First-principles data

Q: What does PET-MAD-S 1.6 (machine-learned potential) give for trigonal HgSe2Te4Zn5 [P3m1, No. 156]?
A: The ΔH_f is -0.57 eV per atom.

Task: estimate the PET-OMAD-S (machine-learned potential) result for monoclinic Al4Bi2GaInSb4 [Cm, No. 8].
Answer: ΔH_f -0.04 eV per atom

Q: What does TASK give for orthorhombic Ru-Cu-Pd compound RuCu5Pd3 [Imm2, No. 44]?
A: The N(E) within ~0.2 eV of E_F is 0.596 states/eV per atom, the degree of spin polarisation around E_F is -53.93 % and the max. atomic spin moment m_s is 2.036 Bohr magnetons.

Q: What does DFT-PBEsol give for K4Li2AlGaP4 [I222]?
A: The mean atomic volume is 22.6 Å³/atom.

Q: What does r2SCAN-L give for Cs2KYBr6 [Fm-3m] (+1.2% biaxial strain in the (001) plane) (remark: doubtful)?
A: The reciprocal of the direction-averaged inverse hole effective mass is 2.126 m_e.

Experimentally, CdO (Fm-3m) at ambient pressure has a volume of 12.94 Å³/atom (diffraction).
Task: estimate the DFT-r2SCAN result for CdO [P63mc] (at 4 GPa).
Answer: mean atomic volume 16.0 Å³/atom

Q: What does rev-vdW-DF2 give for rhombohedral ordered Bi2Se1.5Te1.5 [R3m, No. 160] (+0.8% uniaxial deformation along [11-20])?
A: The mean atomic volume is 31.8 Å³/atom.

Q: What does DFT-PBEsol give for SiSn [P3m1] (-2.25% biaxial strain in the (0001) plane, other dimensions held)?
A: The reciprocal of the direction-averaged inverse hole effective mass is 0.129 m_e, the elastic strain energy is 14.25 meV per atom and the mean in-plane stress (negative in compression) is -3.935 GPa.

Q: What does DFT (LDA) give for PbSiAs2 [I-42d]?
A: The N(E) within ~0.2 eV of E_F is 0.036 states/eV per atom.

Task: estimate the MACE-MPA-0 (machine-learned potential) result for orthorhombic GeN4SiZr [Imma, No. 74] (remark: without LO-TO splitting).
Answer: highest optical phonon frequency at Γ 772 cm-1

Q: What does PBEsol+DMFT give for tetragonal Fe-Pt-Ni compound FePt4Ni4 [I4/mmm, No. 139] (-2.4% uniaxial deformation along [100])?
A: The max. long-lived d moment (PM state) is 2.706 Bohr magnetons and the largest instantaneous d-electron local moment is 2.898 Bohr magnetons.

Task: estimate the DFT-HSE06 result for tetragonal CdO2S12Si4Sr4Zn [P-4, No. 81] (+3% uniaxial deformation along [100]).
Answer: unit-cell parameter c 6.178 angstrom, density 3.121 g/cm^3, nearest-neighbor distance averaged over all atoms 2.183 angstrom, d_min(Si–first shell) 1.673 angstrom, maximum first-shell Si–neighbour separation r_max 1.675 angstrom and mean transverse normal strain -0.806 %

Q: What does LAK give for In2GaAlP4 [R3m] (+0.8% biaxial strain in the (0001) plane)?
A: The reciprocal of the direction-averaged inverse hole effective mass is 0.299 m_e.

Task: estimate the PET-OMat-S (machine-learned potential) result for RuAgCo [P3m1] (remark: without LO-TO splitting).
Answer: highest optical phonon frequency at Γ 273 cm-1

Q: What does DFT-r2SCAN give for Ta3VCo2 [Fmm2]?
A: The theoretical energy gap is 0.00 eV.

Measurements on BInO3 (R-3c) find a volume of 10.36 Å³/atom (296 K, diffraction).
Task: estimate the DFT (LDA) result for calcite-type BInO3.
Answer: mean atomic volume 10.3 Å³/atom